Simulation summary

| Formula | Symmetry | System | Functional | Remark | Result | observed |
|---|---|---|---|---|---|---|
| WMoSSe3 | P3m1 | - | r2SCAN | doubtful: it includes the strain energy of another functional's geometry | E<sub>form</sub> -0.7 eV/atom | - |
| trigonal Pb<sub>2</sub>SbBr | No. 156 | - | HSE06 | - | theoretical direct gap E<sub>g</sub>,dir 0.828 eV | - |
| monoclinic Sn<sub>2</sub>Si<sub>4</sub>C<sub>5</sub>Ge | No. 8 | [010], [100] shear strain component = +2.25% | r2SCAN | - | strain energy E<sub>s</sub> 2.087 meV atom⁻¹; shear stress σ<sub>s</sub> 2.171 GPa | - |
| CuVGe2O6 | C2/c | - | r2SCAN | - | net magnetic moment μ 0.0 Bohr magnetons per atom | - |
| trigonal HfVS<sub>4</sub> | No. 164 | - | PBE | doubtful: it includes the strain energy of another functional's geometry | E<sub>form</sub> -1.1 eV/atom | - |
| CdMgGa4O8 | F-43m | - | LDA | - | theoretical direct gap E<sub>g</sub>,dir 2.247 eV | - |
| In2AlNAs2 | P3m1 | at 4.5 GPa | optB88-vdW | - | average volume per atom 22 Å³/atom | - |
| trigonal HfZrS<sub>2</sub>Se<sub>2</sub> | No. 164 | (0001)-plane biaxial strain: +1% | PET-OMAD-S+D3(BJ) (machine-learned potential) | - | average volume per atom 22 Å³/atom | - |
| perovskite KZnF3 | Pm-3m | - | PBEsol | - | B<sub>0</sub> 83 GPa | bulk modulus 79.97 GPa (perovskite, 295 K, adiabatic, ultrasonic pulse) |
| trigonal FeMo<sub>2</sub> | No. 164 | ordered, space group P-3m1, 42% unlike pairs | LDA | doubtful: it includes the strain energy of another functional's geometry | ΔE relative to the P-3m1 ordered structure (50% unlike pairs) -15.62 meV atom⁻¹ | - |
| rhombohedral Zn<sub>7</sub>S<sub>4</sub>Se<sub>3</sub> | No. 160 | ordered, space group R3m, 43% unlike pairs | PBEsol | - | ΔE relative to the R3m ordered structure (14% unlike pairs) 0.238 meV atom⁻¹ | - |
| wurtzite cadmium telluride | - | - | PBEsol | - | theoretical direct gap E<sub>g</sub>,dir 0.684 eV | CdTe (P63mc): band gap 1.47 eV (film, UV-Vis absorption) |
| rhombohedral ordered WS<sub>1.5</sub>Se<sub>0.5</sub> | No. 160 | - | LDA | doubtful: it includes the strain energy of another functional's geometry | E<sub>form</sub> -1.0 eV/atom | - |
| Heusler MnCo2Ga | Fm-3m | - | WC | - | density of states within about 0.2 eV of the Fermi energy 0.547 states/eV per atom; average Fermi velocity 1.944 10⁵ m/s; spin polarisation near the Fermi level 76.41 %; maximum spin magnetic moment on a single atom 2.604 μB | ordered moment 3 μB (L21, for Mn) |
| GeTe (germanium telluride) | - | 2D slab | HSE06 | - | theoretical direct gap E<sub>g</sub>,dir 1.159 eV | - |
| tetragonal Fe<sub>4</sub>Co<sub>3</sub>Pd | No. 123 | constrained to the Fe<sub>4</sub>Co<sub>3</sub>Ni lattice | PBE | - | net magnetic moment μ 2.1 Bohr magnetons per atom | - |
| rock-salt aluminum phosphide | No. 225 | - | WC | doubtful: it includes the strain energy of another functional's geometry | energy relative to wurtzite 225.7 meV atom⁻¹ | - |
| 3R-tungsten disulfide | No. 160 | [1-100], [0001] shear strain component = +2.4% | GFN1-xTB (tight binding) | - | lowest optical phonon frequency at Γ (imaginary shown as negative) 309.3 cm^-1 | - |
| trigonal Ba<sub>2</sub>SrO<sub>3</sub> | No. 164 | - | TPSS | - | theoretical E<sub>gap</sub> 2.6 eV | - |
| cubic Ti<sub>6</sub>IrAu | No. 200 | uniaxial strain ε = -1.5% along [001] | PBE | - | density of states within about 0.2 eV of the Fermi energy 1.217 states/eV per atom | - |
| monoclinic Zn<sub>2</sub>GeSiN<sub>4</sub> | No. 7 | (100)-plane biaxial strain: +1% | PBE | - | average volume per atom 11 Å³/atom | - |
| PbSiO3 | Pm-3m | -1.6% biaxial strain in the (111) plane | PBE | without LO-TO splitting | highest Γ-point phonon frequency 573 cm^-1 | - |
| tetragonal Sr<sub>2</sub>HfZrO<sub>6</sub> | No. 83 | constrained to the Sr<sub>2</sub>HfTiO<sub>6</sub> lattice | PBEsol | - | mean NN distance 2.123 Å; mean distance d<sub>avg</sub> of the 6 nearest atoms from the Zr site 2.039 Å | - |
| rhombohedral Ti<sub>4</sub>CrFe<sub>2</sub>Ir | No. 160 | - | PBE | - | net magnetic moment μ 0.0 Bohr magnetons per atom | - |